DFT results

HISS predicts that monoclinic RuAsP [P2/m, No. 10] has a calculated maximum gap around the Fermi energy of 0.913 eV and a calculated energy gap between occupied and unoccupied states of 0.913 eV. In experiments on RuAsP (phase not stated), the band gap is 0.8 eV. evGW0@r2SCAN gives zinc-site tellurium in ZnO (sublattice concentration 1/18) (remark: doubtful) a calculated maximum gap around the Fermi energy of 1.512 eV. In the lab, undoped ZnO (hexagonal, P63mc) shows a band gap of 3.3 eV. revTPSS gives orthorhombic LiTaO3 [Cmcm, No. 63] a calculated maximum gap around the Fermi energy of 3.832 eV and a calculated energy gap between occupied and unoccupied states of 3.832 eV. In the lab, LiTaO3 (R3c) shows a band gap of 4.7 eV. DSH predicts that rhombohedral Ba2LaTaO6 [R-3, No. 148] has a calculated maximum gap around the Fermi energy of 6.184 eV and a calculated energy gap between occupied and unoccupied states of 6.184 eV. CAM-B3LYP predicts that orthorhombic TlCuHfS3 [Cmcm, No. 63] has a calculated maximum gap around the Fermi energy of 4.386 eV and a calculated energy gap between occupied and unoccupied states of 4.386 eV. N12 predicts that selenium-site arsenic in tetragonal GaPSe4 [P-42c, No. 112] (sublattice concentration 1/32) has a calculated maximum gap around the Fermi energy of 1.042 eV and a calculated energy gap between occupied and unoccupied states of 0.209 eV. HSE06 predicts that silicon-site niobium in orthorhombic CuSiO3 [Pmma, No. 51] (Nb doping level: 12.5%) (remark: not the ground state) has a calculated maximum gap around the Fermi energy of 3.034 eV, a net spin magnetic moment per cell of 7 μ_B, a largest atomic spin magnetic moment of 0.742 μ_B and a calculated energy gap between occupied and unoccupied states of 0.033 eV. Experiment gives undoped CuSiO3 (dehydrated dioptase, R-3) a band gap of 3.52 eV (powder, 300 K, UV-VIS reflectance). LDA gives trigonal CaMg2N2 [P-3m1, No. 164] a calculated maximum gap around the Fermi energy of 2.179 eV and a calculated energy gap between occupied and unoccupied states of 2.179 eV. Experiment gives it a band gap of 3.25 eV (powder, optical reflectance). HSE06 gives silicon-site antimony in ZnSiO3 ilmenite (sublattice concentration 1/8) a calculated maximum gap around the Fermi energy of 3.220 eV, a calculated energy gap between occupied and unoccupied states of 0.936 eV, a net spin magnetic moment per cell of 1 μ_B and a largest atomic spin magnetic moment of 0.200 μ_B. DD-r2SCANH gives a neutral S interstitial in Pb4SSe3 [Pmm2] (32-atom cell) a calculated maximum gap around the Fermi energy of 0.667 eV and a calculated energy gap between occupied and unoccupied states of 0.667 eV. HSE06 predicts that GaI2 [Cm] has a calculated maximum gap around the Fermi energy of 3.079 eV and a calculated energy gap between occupied and unoccupied states of 3.079 eV. HSE06 gives Ti substituting for In (site 1 of 4) in In4Al3PAs6 [R3m] (1 in 12) (remark: doubtful) a calculated maximum gap around the Fermi energy of 1.280 eV.